First-principles data

Calculations on CuAu-ordered Al0.5Ga0.5As (P-4m2) with PBEsol yield a bulk modulus of 71 GPa.
Calculations on CsCl-type YTl (Pm-3m) with PBEsol yield a bulk modulus of 62 GPa.
Calculations on Al2NP (P-4m2) with PBEsol yield a bulk modulus of 125 GPa.
Calculations on indium gallium arsenide (In2GaAs3) (I-4m2) with PBEsol yield a bulk modulus of 59 GPa.
Calculations on TiAl3-type NbGa3 with PBEsol yield a bulk modulus of 138 GPa.
With LDA, we obtain for rock-salt NaCl (Fm-3m) (at 6 GPa) a bulk modulus of 59 GPa. When NaCl (Fm-3m) at ambient pressure is measured, the bulk modulus is 26.6 GPa (4.2 K).
Calculations on Ti2HfC2N (I4mm) with r2SCAN yield a bulk modulus of 260 GPa.
Calculations on galena (PbS) (Fm-3m) (at 2 GPa) with PET-OMAD-S (machine-learned potential) yield a bulk modulus of 61 GPa. In experiments on PbS (Fm-3m) at ambient pressure, the bulk modulus is 62 GPa (298 K, adiabatic).